Measurements on FeCr2O4 (Fd-3m) find a volume of 10.50 Å³/atom (diffraction). When FeCr2O4 (space group Cmcm) is calculated with r2SCAN+U, the mean atomic volume is 9.6 Å³ per atom.